Calculated properties

- AlGaHgSe3Te [#1]: N12 hole effective mass m_h* harmonically averaged over directions 0.308 m₀
- TaRbCs2S2Se2 [#35]: r2SCAN meta-GGA hole effective mass m_h* harmonically averaged over directions 2.020 m₀, energy per atom referenced to the Fmm2 atomic arrangement -8.901 meV per atom
- NiSrSO6 [#149], +1% equibiaxial strain in (0001), other strain components zero: r2SCAN meta-GGA hole effective mass m_h* harmonically averaged over directions 2.649 m₀, ΔE vs. the undeformed cell 2.343 meV per atom, avg. in-plane stress (+ = tension) 3.733 GPa
- zinc-blende BeS [F-43m]: optPBE-vdW hole effective mass m_h* harmonically averaged over directions 0.481 m₀
- B6NP5 [Pmm2], -3% biaxial strain in the (001) plane: r2SCAN meta-GGA hole effective mass m_h* harmonically averaged over directions 0.326 m₀, median of the energy distribution of optical transitions 6.824 eV, ΔE vs. the undeformed cell 27.93 meV per atom, avg. in-plane stress (+ = tension) -14.47 GPa
- Al3Sr3Si2SbO14 [#150]: DFT (PBEsol) (remark: doubtful) hole effective mass m_h* harmonically averaged over directions 4.567 m₀
- SrPtH4 [Immm], +3.38% shear strain between [001] and [100]: r2SCAN meta-GGA hole effective mass m_h* harmonically averaged over directions 0.490 m₀, ΔE vs. the undeformed cell 0.583 meV per atom, shear stress 0.449 GPa
- YbRbBr3 [#221]: r2SCAN meta-GGA (remark: doubtful) hole effective mass m_h* harmonically averaged over directions 1.349 m₀
- Al2SiO5 [Pnnm], +1.8% shear strain between [100] and [001]: optPBE-vdW hole effective mass m_h* harmonically averaged over directions 3.255 m₀
- C5H8NO3PS [P21/c], at 3 GPa: r2SCAN+D4 hole effective mass m_h* harmonically averaged over directions 3.629 m₀
- C8H18N2O4 [#12]: rVV10 (remark: doubtful) hole effective mass m_h* harmonically averaged over directions 3.787 m₀
- 15R-silicon carbide [#160], uniaxial [1-100] strain of +1.6%: GFN1-xTB (tight binding) hole effective mass m_h* harmonically averaged over directions 1.042 m₀, ΔE vs. the undeformed cell 3.128 meV per atom, axial stress under uniaxial loading (tensile positive) 5.540 GPa; vs expt.: unstrained SiC (phase not stated): hole mass = 1 m_e (mean value)
- HgPbSe2 [#156]: revTPSS hole effective mass m_h* harmonically averaged over directions 0.674 m₀
- delafossite LaCuO2 [R-3m], -3% biaxial strain in the (11-20) plane: vdW-DF (remark: doubtful) hole effective mass m_h* harmonically averaged over directions 2.027 m₀
- Ga2ZnCu2S5 [#8]: r2SCAN meta-GGA hole effective mass m_h* harmonically averaged over directions 0.758 m₀
- PbGe3O8 [#12], uniaxial [010] strain of -0.8%: r2SCAN meta-GGA hole effective mass m_h* harmonically averaged over directions 1.452 m₀, ΔE vs. the undeformed cell 0.787 meV per atom, axial stress under uniaxial loading (tensile positive) -2.879 GPa
- HfAg3NaTe4 [#215]: r2SCAN meta-GGA hole effective mass m_h* harmonically averaged over directions 0.507 m₀, Hill shear modulus 7.39 GPa, E_VRH 20.43 GPa, C11 42.96 GPa, C12 22.14 GPa
- AgCuB2S4 [#82]: r2SCAN meta-GGA hole effective mass m_h* harmonically averaged over directions 0.846 m₀
- Bi2O2Se [I4/mmm]: HLE17 hole effective mass m_h* harmonically averaged over directions 0.569 m₀; vs expt.: hole mass = 2.41 m_e (single crystal, longitudinal, ARPES)
- fcc argon [#225]: TASK (remark: doubtful) hole effective mass m_h* harmonically averaged over directions 4.125 m₀
- silver hydrogen fluoride [#194], +0.8% isotropic strain within the (0001) plane: GLLB-SC (remark: doubtful: the differences between the cells may be largely numerical noise or rounding) hole effective mass m_h* harmonically averaged over directions 4.872 m₀
- C11H24Cl6Al2Te2 [#2]: rVV10 hole effective mass m_h* harmonically averaged over directions 7.436 m₀
- GeS2 [P42/nmc], at 3 GPa: r2SCAN meta-GGA hole effective mass m_h* harmonically averaged over directions 1.137 m₀
- Ba4SbTe2I [#139]: DFT-LDA hole effective mass m_h* harmonically averaged over directions 0.289 m₀
- NaTl2SbO4 [#82]: HSE06 hybrid DFT (remark: doubtful) hole effective mass m_h* harmonically averaged over directions 5.106 m₀
- C4Cl4S3 [#2]: HSE06+D3 (remark: doubtful) hole effective mass m_h* harmonically averaged over directions 4.413 m₀
- CI3F3Ge [#12]: HSE06+D3 (remark: doubtful) hole effective mass m_h* harmonically averaged over directions 1.766 m₀
- rhombohedral CdUO4, +1.5% isotropic strain within the (0001) plane: mBEEF hole effective mass m_h* harmonically averaged over directions 1.633 m₀, ΔE vs. the undeformed cell 3.132 meV per atom, avg. in-plane stress (+ = tension) 2.631 GPa
- indium(I) bromide [#221]: DFT (PBEsol) hole effective mass m_h* harmonically averaged over directions 0.158 m₀
- cobalt niobate [#136]: r2SCAN meta-GGA (remark: doubtful) hole effective mass m_h* harmonically averaged over directions 3.543 m₀
- OCl2 [#141], at 0.5 GPa: rev-vdW-DF2 (remark: doubtful) hole effective mass m_h* harmonically averaged over directions 1.754 m₀
- β-tin monoselenide [#63]: rVV10 hole effective mass m_h* harmonically averaged over directions 0.090 m₀; vs expt.: SnSe (orthorhombic Pnma (layered, black-phosphorus-like)): hole mass = 0.2 m_e (Shubnikov-de Haas oscillations)